First-principles data

Q: What does DFT (PBE) give for Ga2AlN3 in Cm (+0.75% biaxial strain in the (001) plane)?
A: The lattice constant a is 11.82 Å, the lattice constant b is 3.211 Å, the lattice constant c is 7.530 Å, the density is 5.020 g/cm³, the mean distance to the nearest neighbour is 1.934 Å and the shortest distance from Al to its first shell of neighbours is 1.899 Å.

Task: estimate the DFT (PBEsol) result for Pb₂Si₃CGe₄ in R3m (under 1.5 GPa).
Answer: lattice constant a 3.895 Å, lattice constant c 49.89 Å, density 6.089 g/cm³, mean distance to the nearest neighbour 2.313 Å, shortest distance from Ge to its first shell of neighbours 2.356 Å and longest distance from Ge to its first shell of neighbours 2.617 Å

Task: estimate the DFT (PBEsol) result for Ba2TiPbO6 in Amm2 (-3% uniaxial strain along [100]).
Answer: lattice constant a 7.874 Å, lattice constant b 5.987 Å, lattice constant c 6.075 Å, density 7.257 g/cm³, mean distance to the nearest neighbour 2.105 Å and shortest distance from Ti to its first shell of neighbours 1.816 Å

Task: estimate the PBE+D3(BJ) result for Nb2Re2Se7Te in Pm (-1.5% biaxial strain in the (001) plane).
Answer: lattice constant a 5.889 Å, lattice constant b 3.244 Å, lattice constant c 12.70 Å, density 8.479 g/cm³, mean distance to the nearest neighbour 2.554 Å and shortest distance from Se to its first shell of neighbours 2.474 Å

Task: estimate the DFT-LDA result for RbNaH₄N₂ in Pm (under 3 GPa).
Answer: lattice constant a 4.510 Å, lattice constant b 3.448 Å, lattice constant c 5.703 Å, density 2.690 g/cm³, mean distance to the nearest neighbour 1.395 Å and mean distance from the Rb site to its 12 nearest neighbours 2.770 Å

Task: estimate the r2SCAN meta-GGA result for Ta₂Nb₅VN₈ in P3m1.
Answer: lattice constant a 3.148 Å, lattice constant c 23.77 Å, density 8.051 g/cm³, mean distance to the nearest neighbour 1.955 Å, shortest distance from V to its first shell of neighbours 1.854 Å and longest distance from V to its first shell of neighbours 1.920 Å

Q: What does DFT (PBE) give for TiMn₂ Laves phase (under biaxial strain of +1% in the (0001) plane)?
A: The lattice constant a is 4.776 Å, the lattice constant c is 7.736 Å, the density is 6.856 g/cm³, the mean distance to the nearest neighbour is 2.474 Å, the shortest distance from Ti to its first shell of neighbours is 2.760 Å and the longest distance from Ti to its first shell of neighbours is 2.922 Å.
As measured, unstrained TiMn2 (P63/mmc) has a = 4.833, c = 7.938 Å (diffraction).

Q: What does DFT (PBEsol) give for TaNbW₂Mo₂ in Amm2 (+1% uniaxial strain parallel to [010])?
A: The lattice constant a is 3.171 Å, the lattice constant b is 4.564 Å, the lattice constant c is 13.41 Å, the density is 14.27 g/cm³, the mean distance to the nearest neighbour is 2.709 Å and the shortest distance from Ta to its first shell of neighbours is 2.766 Å.

Q: What does DFT (PBE) give for Ga₂Al₃P₂As₃ in Imm2?
A: The lattice constant a is 3.992 Å, the lattice constant b is 19.95 Å, the lattice constant c is 5.643 Å, the density is 3.748 g/cm³, the mean distance to the nearest neighbour is 2.420 Å and the shortest distance from As to its first shell of neighbours is 2.469 Å.

Q: What does DFT (PBEsol) give for Mg₂Cd₄Se₃Te₃ in P3m1 (-2.4% uniaxial strain parallel to [11-20])?
A: The lattice constant a is 4.429 Å, the lattice constant c is 21.73 Å, the density is 5.122 g/cm³, the mean distance to the nearest neighbour is 2.652 Å, the shortest distance from Te to its first shell of neighbours is 2.738 Å and the longest distance from Te to its first shell of neighbours is 2.804 Å.

Q: What does r2SCAN meta-GGA give for Ta3Nb4VN8 in Cm (-2.4% biaxial strain in the (001) plane)?
A: The lattice constant a is 15.84 Å, the lattice constant b is 2.858 Å, the lattice constant c is 7.682 Å, the density is 10.98 g/cm³, the mean distance to the nearest neighbour is 2.150 Å and the shortest distance from Ta to its first shell of neighbours is 2.143 Å.

Task: estimate the DFT (PBEsol) result for B2 MgSc in Pm-3m.
Answer: lattice constant a 3.563 Å, density 2.542 g/cm³ and mean distance to the nearest neighbour 3.086 Å
When it is measured, a = 3.597 Å (CsCl type, 298 K).

Q: What does DFT (PBEsol) give for Bi₂MnFeO₆ in R3 (under biaxial strain of +1% in the (0001) plane)?
A: The lattice constant a is 5.546 Å, the lattice constant c is 13.25 Å, the density is 8.819 g/cm³, the mean distance to the nearest neighbour is 2.028 Å, the shortest distance from O to its first shell of neighbours is 1.930 Å and the longest distance from O to its first shell of neighbours is 2.084 Å.

Task: estimate the DFT (PBE) result for Y3Os4Fe4C6 in Fmmm.
Answer: lattice constant a 5.287 Å, lattice constant b 9.590 Å and lattice constant c 16.31 Å

Task: estimate the DFT (PBEsol) result for Ga3AlAs4 in Cm (+0.5% biaxial strain in the (001) plane).
Answer: lattice constant a 13.35 Å, lattice constant b 4.027 Å, lattice constant c 6.914 Å, density 4.867 g/cm³, mean distance to the nearest neighbour 2.455 Å and shortest distance from Ga to its first shell of neighbours 2.452 Å

Q: What does DFT (PBE) give for clinopyroxene magnesium metagermanate (+3% uniaxial strain parallel to [001])?
A: The lattice constant a is 9.693 Å, the lattice constant b is 8.973 Å, the lattice constant c is 5.384 Å, the density is 4.197 g/cm³, the mean distance to the nearest neighbour is 1.826 Å and the shortest distance from O to its first shell of neighbours is 1.731 Å.
When MgGeO3 (high clinopyroxene, C2/c) is measured, a = 9.59, b = 8.923, c = 5.155 Å (40 K, X-ray powder diffraction, on the paper's own axes). When unstrained MgGeO3 (ilmenite, R-3) is measured, the density is 4.97 g/cm³.